DFT results

| Formula | Space group | System | Method | Volume per atom [A^3/atom] | experiment |
|---|---|---|---|---|---|
| monoclinic MgSe$_{7}$Y$_{4}$ | Cm | - | PET-OMat-S (machine-learned potential) | 25.4 | - |
| tetragonal LiScSe$_{4}$Zn$_{2}$ | I$\bar{4}$2m | external pressure of 1.5 GPa | hybrid DFT (HSE06) | 23.9 | - |
| cubic AgIn$_{2}$Sc | Fm$\bar{3}$m | - | DFT (LDA) | 19.7 | - |
| thortveitite (O$_{7}$Sc$_{2}$Si$_{2}$) | - | external pressure of 6 GPa | DFT-PBEsol | 11.1 | O7Sc2Si2 (C2/m) at ambient pressure: volume 11.47 Å³/atom (diffraction) |